First-principles data

* hexagonal Nb-Ni-Al compound NbNi2Al [P63/mmc, #194]: SevenNet-0 (machine-learned potential) elastic stiffness c44 23.99 GPa, Poisson's ratio from the Hill-averaged bulk and shear moduli 0.407, speed of sound (longitudinal, polycrystalline) 5.697 km s⁻¹, polycrystalline shear wave velocity 2.256 km s⁻¹, ΘD (elastic) 317.2 K [experimental value: NbNi2Al (Fm-3m): Debye temperature 280 K (calorimetric, low-temperature specific heat)]
* rhombohedral ordered GeTe0.25Se0.75 [R3m, #160]: LDA elastic stiffness c44 41.84 GPa, Γ-point frequency of the computational cell's topmost phonon branch 145.8 cm⁻¹, alloy formation enthalpy from the R3m parent compounds GeTe and GeSe 25.48 meV atom⁻¹, Poisson's ratio from the Hill-averaged bulk and shear moduli 0.225, speed of sound (longitudinal, polycrystalline) 3.942 km s⁻¹, polycrystalline shear wave velocity 2.347 km s⁻¹
* trigonal Cd4S2SeTe [P3m1, #156]: Stillinger-Weber (force field) elastic stiffness c44 28.81 GPa, Poisson's ratio from the Hill-averaged bulk and shear moduli 0.260, speed of sound (longitudinal, polycrystalline) 4.156 km s⁻¹, polycrystalline shear wave velocity 2.367 km s⁻¹, ΘD (elastic) 259.1 K
* tetragonal YSi2TaO8 [I-4m2, #119]: PET-OMAD-S (machine-learned potential) elastic stiffness c44 92.59 GPa, Poisson's ratio from the Hill-averaged bulk and shear moduli 0.301, speed of sound (longitudinal, polycrystalline) 7.719 km s⁻¹, polycrystalline shear wave velocity 4.115 km s⁻¹, ΘD (elastic) 615.5 K
* rhombohedral LuTiN2 (lutetium titanium nitride) [R-3m, #166]: PET-MAD-S 1.6 (machine-learned potential) elastic stiffness c44 177.1 GPa, Poisson's ratio from the Hill-averaged bulk and shear moduli 0.191, speed of sound (longitudinal, polycrystalline) 6.837 km s⁻¹, polycrystalline shear wave velocity 4.226 km s⁻¹, ΘD (elastic) 620.1 K
* trigonal SnGe8Si3 [P3m1, #156]: GFN1-xTB (tight binding) elastic stiffness c44 23.89 GPa, Poisson's ratio from the Hill-averaged bulk and shear moduli 0.323, Vickers hardness HV from an empirical formula 4.196 GPa, speed of sound (longitudinal, polycrystalline) 4.882 km s⁻¹, polycrystalline shear wave velocity 2.498 km s⁻¹, ΘD (elastic) 287.4 K
* tetragonal Li2MgCdSb2 (lithium magnesium cadmium antimonide) [P-4m2, #115]: MACE-MPA-0 (machine-learned potential) elastic stiffness c44 16.89 GPa, Poisson's ratio from the Hill-averaged bulk and shear moduli 0.335, speed of sound (longitudinal, polycrystalline) 3.584 km s⁻¹, polycrystalline shear wave velocity 1.785 km s⁻¹, ΘD (elastic) 204.9 K
* SrPbF6 [P312]: PET-MAD-S 1.6 (machine-learned potential) elastic stiffness c44 32.96 GPa, Poisson's ratio from the Hill-averaged bulk and shear moduli 0.223, speed of sound (longitudinal, polycrystalline) 2.952 km s⁻¹, polycrystalline shear wave velocity 1.762 km s⁻¹, ΘD (elastic) 219.6 K
* trigonal AlGa2BAs4 [P3m1, #156]: GFN1-xTB (tight binding) elastic stiffness c44 24.92 GPa, Poisson's ratio from the Hill-averaged bulk and shear moduli 0.313, Vickers hardness HV from an empirical formula 4.866 GPa, speed of sound (longitudinal, polycrystalline) 4.966 km s⁻¹, polycrystalline shear wave velocity 2.590 km s⁻¹, ΘD (elastic) 314.7 K
* tetragonal Pd-Ni-Tl compound PdNi2Tl [P4/mmm, #123]: MACE-MPA-0 (machine-learned potential) elastic stiffness c44 66.83 GPa, Poisson's ratio from the Hill-averaged bulk and shear moduli 0.331, speed of sound (longitudinal, polycrystalline) 3.932 km s⁻¹, polycrystalline shear wave velocity 1.977 km s⁻¹, ΘD (elastic) 268.5 K
* rhombohedral PbNa2GeCl6 [R3, #146]: MACE-MPA-0 (machine-learned potential) elastic stiffness c44 6.24 GPa, Poisson's ratio from the Hill-averaged bulk and shear moduli 0.240, speed of sound (longitudinal, polycrystalline) 2.365 km s⁻¹, polycrystalline shear wave velocity 1.383 km s⁻¹, ΘD (elastic) 148.2 K
* YTiCu [P4/nmm]: MACE-MPA-0 (machine-learned potential) elastic stiffness c44 27.17 GPa, Poisson's ratio from the Hill-averaged bulk and shear moduli 0.368, speed of sound (longitudinal, polycrystalline) 4.108 km s⁻¹, polycrystalline shear wave velocity 1.878 km s⁻¹, ΘD (elastic) 228.9 K
* trigonal CdHg3Zn2Te6 (cadmium mercury zinc telluride) [P3m1, #156]: PBEsol elastic stiffness c44 13.87 GPa, Poisson's ratio from the Hill-averaged bulk and shear moduli 0.339, speed of sound (longitudinal, polycrystalline) 3.046 km s⁻¹, polycrystalline shear wave velocity 1.505 km s⁻¹, ΘD (elastic) 158.1 K
* tetragonal Y-Ti-Al compound YTi5Al4 [P4/mmm, #123]: PET-OMat-S (machine-learned potential) elastic stiffness c44 72.81 GPa, Poisson's ratio from the Hill-averaged bulk and shear moduli 0.269, speed of sound (longitudinal, polycrystalline) 6.271 km s⁻¹, polycrystalline shear wave velocity 3.527 km s⁻¹, ΘD (elastic) 449.2 K
* cubic NaLi2P (sodium lithium phosphide) [Fm-3m, #225]: vdW-DF-cx elastic stiffness c44 31.83 GPa, Poisson's ratio from the Hill-averaged bulk and shear moduli 0.197, speed of sound (longitudinal, polycrystalline) 6.487 km s⁻¹, polycrystalline shear wave velocity 3.983 km s⁻¹, ΘD (elastic) 522.9 K
* tetragonal K2Mg2PBi [P4mm, #99]: PET-MAD-S 1.6 (machine-learned potential) elastic stiffness c44 14.59 GPa, Poisson's ratio from the Hill-averaged bulk and shear moduli 0.202, speed of sound (longitudinal, polycrystalline) 3.839 km s⁻¹, polycrystalline shear wave velocity 2.346 km s⁻¹, ΘD (elastic) 251.3 K
* cubic Ti-Ta-Nb compound TiTaNb2 [Fm-3m, #225]: LDA elastic stiffness c44 19.74 GPa, Poisson's ratio from the Hill-averaged bulk and shear moduli 0.429, speed of sound (longitudinal, polycrystalline) 4.541 km s⁻¹, polycrystalline shear wave velocity 1.601 km s⁻¹, ΘD (elastic) 211.8 K
* Sr2SiO4 [I4/mmm]: rigid-ion Morse (force field) elastic stiffness c44 51.53 GPa, Poisson's ratio from the Hill-averaged bulk and shear moduli 0.320, speed of sound (longitudinal, polycrystalline) 6.344 km s⁻¹, polycrystalline shear wave velocity 3.267 km s⁻¹, ΘD (elastic) 469.4 K
* Cs2SrH4 [I4/mmm]: PET-MAD-S 1.6+D3(BJ) (machine-learned potential) elastic stiffness c44 9.04 GPa, Poisson's ratio from the Hill-averaged bulk and shear moduli 0.193, speed of sound (longitudinal, polycrystalline) 3.072 km s⁻¹, polycrystalline shear wave velocity 1.896 km s⁻¹, ΘD (elastic) 211.0 K
* RbNaSe [P4/nmm]: PET-OMat-S (machine-learned potential) elastic stiffness c44 9.71 GPa, Poisson's ratio from the Hill-averaged bulk and shear moduli 0.264, speed of sound (longitudinal, polycrystalline) 3.153 km s⁻¹, polycrystalline shear wave velocity 1.785 km s⁻¹, ΘD (elastic) 186.0 K
* trigonal Ti3TaC2N2 [P3m1, #156]: PET-OMAD-S (machine-learned potential) elastic stiffness c44 131.1 GPa, Poisson's ratio from the Hill-averaged bulk and shear moduli 0.254, speed of sound (longitudinal, polycrystalline) 7.829 km s⁻¹, polycrystalline shear wave velocity 4.498 km s⁻¹, ΘD (elastic) 683.5 K
* tetragonal Pt-Au-Ag-In compound PtAuAgIn [P42/mmc, #131]: SevenNet-0 (machine-learned potential) elastic stiffness c44 20.25 GPa, Poisson's ratio from the Hill-averaged bulk and shear moduli 0.439, speed of sound (longitudinal, polycrystalline) 3.349 km s⁻¹, polycrystalline shear wave velocity 1.108 km s⁻¹, ΘD (elastic) 143.5 K
* cubic Hf-Ag-Zn compound HfAgZn2 [Fm-3m, #225]: PBEsol elastic stiffness c44 64.04 GPa, Poisson's ratio from the Hill-averaged bulk and shear moduli 0.349, speed of sound (longitudinal, polycrystalline) 4.053 km s⁻¹, polycrystalline shear wave velocity 1.952 km s⁻¹, ΘD (elastic) 259.3 K
* rhombohedral Cu2GaBiO6 (copper gallium bismuth oxide) [R3, #146]: SevenNet-0 (machine-learned potential) elastic stiffness c44 27.16 GPa, Poisson's ratio from the Hill-averaged bulk and shear moduli 0.389, speed of sound (longitudinal, polycrystalline) 4.906 km s⁻¹, polycrystalline shear wave velocity 2.095 km s⁻¹, ΘD (elastic) 314.8 K
* Nb4TaMo [P-3m1]: MACE-MPA-0 (machine-learned potential) elastic stiffness c44 56.39 GPa, Poisson's ratio from the Hill-averaged bulk and shear moduli 0.438, speed of sound (longitudinal, polycrystalline) 4.788 km s⁻¹, polycrystalline shear wave velocity 1.597 km s⁻¹, ΘD (elastic) 207.3 K
* tetragonal GaLi2BS4 [I-4, #82]: MACE-MPA-0+D3(BJ) (machine-learned potential) elastic stiffness c44 43.80 GPa, Poisson's ratio from the Hill-averaged bulk and shear moduli 0.311, speed of sound (longitudinal, polycrystalline) 6.053 km s⁻¹, polycrystalline shear wave velocity 3.170 km s⁻¹, ΘD (elastic) 411.5 K
* trigonal Ga8P4As3Sb [P3m1, #156]: PET-MAD-S 1.6+D3(BJ) (machine-learned potential) elastic stiffness c44 35.60 GPa, Poisson's ratio from the Hill-averaged bulk and shear moduli 0.249, Vickers hardness HV from an empirical formula 6.464 GPa, speed of sound (longitudinal, polycrystalline) 5.119 km s⁻¹, polycrystalline shear wave velocity 2.961 km s⁻¹, ΘD (elastic) 350.0 K
* hexagonal Hf-Pd-Zn compound HfPd2Zn [P63/mmc, #194]: PET-MAD-S 1.6 (machine-learned potential) elastic stiffness c44 39.89 GPa, Poisson's ratio from the Hill-averaged bulk and shear moduli 0.344, speed of sound (longitudinal, polycrystalline) 4.383 km s⁻¹, polycrystalline shear wave velocity 2.136 km s⁻¹, ΘD (elastic) 280.5 K
* hexagonal Ag2K2SeTe [P-6m2, #187]: PBEsol elastic stiffness c44 12.32 GPa, Poisson's ratio from the Hill-averaged bulk and shear moduli 0.271, speed of sound (longitudinal, polycrystalline) 3.236 km s⁻¹, polycrystalline shear wave velocity 1.815 km s⁻¹, ΘD (elastic) 196.1 K
* CaGeSeO6 [P312]: SevenNet-0 (machine-learned potential) elastic stiffness c44 41.80 GPa, Poisson's ratio from the Hill-averaged bulk and shear moduli 0.283, speed of sound (longitudinal, polycrystalline) 6.440 km s⁻¹, polycrystalline shear wave velocity 3.540 km s⁻¹, ΘD (elastic) 512.3 K
* tetragonal HgZnSn2Sb4 (mercury zinc tin antimonide) [I-4, #82]: GAM elastic stiffness c44 22.89 GPa, Poisson's ratio from the Hill-averaged bulk and shear moduli 0.256, speed of sound (longitudinal, polycrystalline) 3.115 km s⁻¹, polycrystalline shear wave velocity 1.784 km s⁻¹, ΘD (elastic) 177.7 K
* trigonal ordered PbGe0.5Sn0.5 [P3m1, #156]: PET-OMAD-S (machine-learned potential) elastic stiffness c44 11.66 GPa, Poisson's ratio from the Hill-averaged bulk and shear moduli 0.335, speed of sound (longitudinal, polycrystalline) 2.748 km s⁻¹, polycrystalline shear wave velocity 1.369 km s⁻¹, ΘD (elastic) 140.1 K